When PtPdSi2 in Pmn21 (+2% biaxial strain in the (010) plane, other dimensions held) is calculated with DFT (PBEsol), the near-Fermi-level density of states (DOS, window half-width ≈ 0.2 eV) is 0.273 states/eV per atom, the E_strained − E_unstrained is 13.77 meV per atom and the mean in-plane stress (negative in compression) is 7.518 GPa. When ordered SnS₀.₅Se₀.₅ in Imma, no. 74 is calculated with PET-OMat-S (machine-learned potential), the E_f is -0.42 eV atom⁻¹. We ran DFT (PBEsol) on FePt₄Co₃ in P4̄m2, no. 115 (ε_biax = +1.5% in the (001) plane) and found that its unit-cell parameter a is 3.797 angstrom, its unit-cell edge length c is 7.313 angstrom, its ρ is 15.96 g/cm3, its mean NN distance is 2.581 angstrom, its shortest Co–neighbor distance in the first coordination shell is 2.541 angstrom and its longest Co bond length in the first coordination shell is 2.716 angstrom. We ran DFT (PBE) on Ca₂Sn₂Se₃Te₃ in Cm, no. 8 and found that its mean atomic volume is 32.1 Å^3/atom. When zinc pyroarsenate in C2/m, no. 12 (ε_biax = +2.4% in the (010) plane) is calculated with HSE06@PBE, the calculated energy band gap is 3.50 eV. We ran GFN1-xTB (tight binding) on gamma-copper monobromide (uniaxially strained by -0.8% along [110]) and found that its E_strained − E_unstrained is 0.170 meV per atom and its σ_uniaxial (tensile > 0) is -0.262 GPa. We ran PBE+D3(BJ) on I-aurous bromide (remark: doubtful) and found that its unit-cell edge length c is 9.138 angstrom, its mean NN distance is 2.453 angstrom and its minimum distance from Au to any other atom is 2.453 angstrom. In the lab, it shows a = 6.94, c = 9.252 Å (diffraction). When MoCu in P4/nmm, no. 129 is calculated with DFT (r2SCAN), the mean atomic volume is 13.9 Å^3/atom. When ScInAl₂N₄ in I4̄, no. 82 is calculated with DFT (PBEsol) (remark: without LO-TO splitting), the highest Γ-point phonon frequency is 670 cm⁻¹. When CoPd₃Si₈ in Cmmm, no. 65 (lattice fixed to that of CoNi₃Si₈) is calculated with DFT (PBE), the mean NN distance is 2.280 angstrom and the mean bond length between the Pd site and its 8 nearest neighbours is 2.373 angstrom. We ran PET-OMAD-S (machine-learned potential) on Si₂GeSb₄ in P2₁/m, no. 11 and found that its mean atomic volume is 31.3 Å^3/atom. When HfMo₂VO₈ in P4̄m2, no. 115 is calculated with DFT (r2SCAN), the ρ is 6.366 g/cm3, the mean NN distance is 1.972 angstrom, the unit-cell parameter a is 3.919 angstrom, the unit-cell edge length c is 9.328 angstrom and the mean bond length between the Mo site and its 6 nearest neighbours is 1.992 angstrom. We ran WC on GaAlO₃ in R3c, no. 161 (ε_biax = +1.6% in the (0001) plane) and found that its mean atomic volume is 9.5 Å^3/atom. We ran DFT (PBEsol) on SnSi₅C₆ in P3m1, no. 156 and found that its mean atomic volume is 11.2 Å^3/atom. When TaNb₂VO₁₀ in P4̄, no. 81 (ε_biax = -3.6% in the (001) plane, all other strains zero) is calculated with DFT (PBEsol), the mean NN distance is 1.772 angstrom, the shortest V–neighbor distance in the first coordination shell is 1.711 angstrom and the longest V bond length in the first coordination shell is 1.711 angstrom. We ran HSE06@PBE on ordered AlAs₀.₇₅Sb₀.₂₅ in Cm, no. 8 (ε_biax = +1% in the (010) plane, all other strains zero) and found that its calculated direct gap Eg,dir is 1.485 eV. When fluorite-type platinum dialuminide in Fm3̄m, no. 225 is calculated with DFT (LDA), the second-order elastic constant C44 is 42.64 GPa. We ran DFT (PBE) on cadmium tin diarsenide in P3m1, no. 156 (under 2 GPa pressure) and found that its near-Fermi-level density of states (DOS, window half-width ≈ 0.2 eV) is 0.184 states/eV per atom and its average band velocity magnitude at EF is 3.264 10⁵ m/s. We ran DFT (LDA) on alpha-plumbous oxide in P4/nmm, no. 129 (ε_biax = +0.75% in the (001) plane) (remark: without LO-TO splitting) and found that its highest Γ-point phonon frequency is 422 cm⁻¹. We ran GFN1-xTB (tight binding) on NbW6 in Fmmm (-1% uniaxial strain along [001]) and found that its E_strained − E_unstrained is 1.875 meV per atom and its σ_uniaxial (tensile > 0) is -3.734 GPa. We ran MACE-MPA-0 (machine-learned potential) on Li₆CdCl₈ in Fm3̄m, no. 225 and found that its polycrystalline longitudinal elastic wave velocity vl is 4.686 km/s, its aggregate shear-wave velocity VS is 2.652 km/s and its Debye temperature from elastic constants is 328.6 K. When Ba₂ZnTeO₆ in Fm3̄m, no. 225 is calculated with DFT (r2SCAN), the mean atomic volume is 13.5 Å^3/atom. When Zn₄InGaO₇ in P6₃/mmc, no. 194 (ε_biax = +1.2% in the (0001) plane) is calculated with DFT (r2SCAN), the electron effective mass m* is 0.20 m_e. We ran RPBE on ordered W₀.₅Mo₀.₅N in P3m1, no. 156 (remark: doubtful: it includes the strain energy of another functional's geometry) and found that its E_f is -0.35 eV atom⁻¹. We ran GW (G₀W₀@PBE) on Na4Mg2SeS3 in Fmm2 and found that its calculated direct gap Eg,dir is 4.334 eV. We ran DFT (PBEsol) on PbMg5S3Se3 in Cm (remark: doubtful) and found that its harmonic average of the effective mass of holes over crystal directions is 1.136 m_e. We ran LDA+SOC on tungsten(IV) sulfide in P6₃/mmc, no. 194 (uniaxially strained by +4.5% along [11̄00]) and found that its mean atomic volume is 17.6 Å^3/atom. As measured, unstrained WS2 (P63/mmc) has a volume of 17.68 Å³/atom (diffraction). We ran DFT (LDA) on ordered Zr₀.₅Ti₀.₅N in P4/mmm, no. 123 (-1.5% strain along [001], no Poisson relaxation) and found that its near-Fermi-level density of states (DOS, window half-width ≈ 0.2 eV) is 0.388 states/eV per atom and its average band velocity magnitude at EF is 7.790 10⁵ m/s. When ordered W₀.₇₅Mo₀.₂₅Te₂ in P6̄m2, no. 187 (ε_biax = +3% in the (0001) plane) is calculated with rev-vdW-DF2, the calculated energy band gap is 0.45 eV. When Mg₂Hg₃STe₄ in Cm, no. 8 is calculated with PET-MAD-S 1.6 (machine-learned potential) (remark: without LO-TO splitting), the highest Γ-point phonon frequency is 294 cm⁻¹. We ran DFT (LDA) on Cu₂AlGaO₄ in Imm2, no. 44 (remark: doubtful) and found that its harmonic average of the effective mass of holes over crystal directions is 2.218 m_e. When NaPb in P4/mmm is calculated with SevenNet-l3i5 (machine-learned potential), the lowest Γ-point phonon frequency excluding acoustic modes (imaginary reported as negative) is 94.16 cm⁻¹.